DFT results

Q: What does PBEsol give for tetragonal Mg2Ru2Al in I4/mmm?
A: The calculated band gap is 0.00 eV.

Q: What does DD-r²SCANH with spin-orbit coupling give for monoclinic arsenic trisulfide in P2_1?
A: The calculated band gap is 2.88 eV.
In experiments on As2S3 (amorphous), the optical gap is 2.27 eV.

Q: What does DD-r²SCANH with spin-orbit coupling give for trigonal Sr4H4I3Br in P3m1?
A: The calculated band gap is 4.34 eV.

Task: estimate the r²SCAN+D4 result for (C4H5O2N3)(NH3) in P1.
Answer: calculated band gap 2.87 eV

Q: What does DD-r²SCANH with spin-orbit coupling give for tetragonal NaLaTa2O7 in I-4m2?
A: The calculated band gap is 5.10 eV.

Task: estimate the r²SCAN+U result for monoclinic Li2CoF5 in C2/m.
Answer: calculated band gap 2.39 eV

Q: What does HSE06 give for tetragonal Pt2TeBr2 in I-4m2?
A: The calculated band gap is 2.07 eV.

Task: estimate the HSE06 result for orthorhombic lanthanum yttrium sulfide in Pnma.
Answer: calculated band gap 3.31 eV
Experimentally, LaYS3 (P21/m) has a band gap of 2.0 eV (at an unstated temperature).

Q: What does HSE06 give for monoclinic S3BrCl in Pc?
A: The calculated band gap is 2.72 eV.

Q: What does HSE06 give for orthorhombic calcium metagermanate in Imma?
A: The calculated band gap is 3.63 eV.

Q: What does HSE06 give for cubic Sn7S8 in Fm-3m?
A: The calculated band gap is 0.00 eV.

Task: estimate the HSE06 result for monoclinic BaNb2O3N2 in C2/m.
Answer: calculated band gap 1.58 eV